First-principles data

We ran DFT (r2SCAN) on the point defect Pb_In in InGa₂AlP₄ (space group Pm) (1 of 4 replaced) and found that its a is 6.870 Å, its unit cell dimension b is 3.947 Å, its lattice constant c is 6.857 Å, its mean distance between the dopant and its 4 nearest neighbours is 2.634 Å and its atomic volume change ΔΩ/Ω_0 is 1.383 %.

When Ba₂SrFe₃O₉ (space group P3̄m1) is calculated with PET-OMat-S (machine-learned potential), the bulk modulus B_0 is 119 GPa.

When the point defect W_Zr in MgZr₂As₂ (space group P4/mbm) (1 of 12 replaced) is calculated with r²SCAN+SOC, the N(E) within ~0.4 eV of E_F is 0.494 states/eV per atom.

We ran hybrid DFT (HSE06) on the (100) facet of SrCuSeF (space group P4/nmm) (slab thickness = 8.0 Å) and found that its conduction band minimum below the vacuum level is 2.17 eV.

When the point defect V_Sn× in Pd₉AgSn₂ (space group P4/mmm) (24 atoms/cell) is calculated with r²SCAN+SOC, the N(E) within ~0.4 eV of E_F is 0.845 states/eV per atom.

We ran mBEEF on the point defect V_Co× in HfCoNi₄ (space group F4̄3m) (24 atoms/cell) and found that its N(E) within ~0.4 eV of E_F is 0.703 states/eV per atom, its spin polarization near the Fermi level is -28.49 %, its net magnetic moment of the simulation cell (spin only) is 8.981 Bohr magnetons and its highest spin moment of any atom is 1.814 Bohr magnetons.

We ran hybrid DFT (HSE06) on the point defect V_Mg× in BaMg₄Ge₃ (space group P4/mmm) (32 atoms/cell) and found that its N(E) within ~0.4 eV of E_F is 0.195 states/eV per atom.

When the point defect Nb_Ta in TaMnPt₂ (space group P4/mmm) (1 of 8 replaced) is calculated with MACE-MPA-0 (machine-learned potential), the ΔE_sub is 0.28 eV.

We ran DFT (PBEsol) on Pb substituting for Ta (next to 4 Mo and 4 W) in Ta4W3Mo (space group Pmmm) (1 in 16) and found that its ΔE_sub is 2.59 eV.

When the (100) surface of VPd5 (space group Cmmm) (3.8 Å film) is calculated with optPBE-vdW, the magnetic moment is 0.17 Bohr magnetons per atom.

We ran DFT (r2SCAN) on Pt₈NaNi₂₃ (space group P4/mmm) and found that its a is 7.293 Å and its lattice constant c is 7.265 Å.

We ran DFT (r2SCAN) on the (100) facet of β-RbCrCl₃ (space group C2/m) (slab thickness = 6.0 Å) (remark: not the ground state) and found that its IP is 3.76 eV.

When the point defect V_Fe× (next to 7 Al and 5 Fe) in Fe₃Al₄ (space group C2/m) (42 atoms/cell) is calculated with DFT (r2SCAN), the N(E) within ~0.4 eV of E_F is 0.428 states/eV per atom, the spin polarization near the Fermi level is -32.82 %, the net magnetic moment of the simulation cell (spin only) is 31.98 Bohr magnetons and the highest spin moment of any atom is 2.364 Bohr magnetons.

When the point defect Al_Zn (site 1 of 3) in CdZn₃Se₄ (space group Cm) (1 of 12 replaced) is calculated with hybrid DFT (HSE06), the theoretical widest band gap in the vicinity of the Fermi level is 1.903 eV and the theoretical energy gap between occupied and unoccupied states is 0.000 eV. Experiment gives CdZn3Se4 (alloy, F-43m) a band gap of 2.46 eV (film, 15 K, photoluminescence).

When Zr4PtGa3 (space group P4/mmm) is calculated with DFT (r2SCAN), the N(E) within ~0.4 eV of E_F is 0.628 states/eV per atom.

When the point defect V_N× (site 3 of 8) in InGa₆AlN₈ (space group P3m1) (48-atom supercell, elemental reference states) is calculated with hybrid DFT (HSE06) (remark: doubtful: it includes the strain energy of another functional's geometry), the energy of formation is 4.23 eV.

When Mg₂NiPdO₆ (space group R3) is calculated with hybrid DFT (HSE06), the V/N is 9.8 Å³ per atom.

When Zr substituting for Mg in Mg2VO4 (space group Fd-3m) (1 in 8) is calculated with hybrid DFT (HSE06), the N(E) within ~0.4 eV of E_F is 0.000 states/eV per atom, the net magnetic moment of the simulation cell (spin only) is 6 Bohr magnetons and the highest spin moment of any atom is 1.587 Bohr magnetons.

We ran DFT (r2SCAN) on the point defect Fe_Ta (site 2 of 2) in beta-BiTaO₄ (with 12.5% iron) and found that its theoretical widest band gap in the vicinity of the Fermi level is 1.075 eV and its theoretical energy gap between occupied and unoccupied states is 1.075 eV. In experiments on undoped BiTaO4 (P-1), the band gap is 3.06 eV (powder, UV-vis diffuse reflectance).

When the point defect Mg_Pd× (site 4 of 5) in MgTiPd₁₄ (space group P4/mmm) (32 atoms/cell) is calculated with DFT (PBEsol) (remark: doubtful: the average over energy may be far from the value at the Fermi level itself, and can even change the other way), the N(E) within ~0.4 eV of E_F is 0.967 states/eV per atom.

We ran v2-sregTM on the point defect Sb_Cu× in AgCuSbS₄ (space group Imma) (28 atoms/cell) and found that its N(E) within ~0.4 eV of E_F is 0.456 states/eV per atom.

When an atomically thin sheet of MgI₂ (space group P3m1) (4 ML) is calculated with GAM, the IP is 6.28 eV.

We ran DFT (PBEsol) on the (10-10) surface of VMoF6 (space group R-3) (7.4 Å film) and found that its highest spin moment of any atom is 1.936 Bohr magnetons.

When Sc₄Ag₂CuAl (space group R3̄m) is calculated with DFT (r2SCAN), the a is 4.774 Å and the lattice constant c is 23.29 Å.